Simulation summary

Na3Ag3SbAs [R3m, no. 160] was studied in HSE06, where its atomic volume equals 25.2 Å³ per atom.
calcium ferrite-type strontium indate (biaxial ε∥ = +1.6%, (001) plane) was studied in PET-MAD-S 1.6+D3(BJ) (machine-learned potential), where its atomic volume equals 13.4 Å³ per atom. As measured, unstrained SrIn2O4 (Pnma) has a volume of 13.10 Å³/atom (diffraction).
GaSbAs2 [R-3m, no. 166] was studied in PET-MAD-S 1.6 (machine-learned potential), where its atomic volume equals 21.5 Å³ per atom.
Within PET-OMat-S (machine-learned potential), ordered Ga0.6In0.4Bi [I-4m2, no. 119] (biaxial ε∥ = +2.4%, (100) plane) is found to have an atomic volume of 37.5 Å³ per atom.